Simulation summary

formula, space group, system, method, volume [Å³ per atom], experimental value
zincblende boron phosphide, -, +3% biaxial strain in the (001) plane, MACE-MPA-0 (machine-learned potential), 12, unstrained BP (F-43m): volume = 11.77 Å³/atom (diffraction)
tetragonal BiOCl, P4/nmm, -, PET-MAD-S 1.6+D3(BJ) (machine-learned potential), 19, volume = 18.59 Å³/atom (diffraction)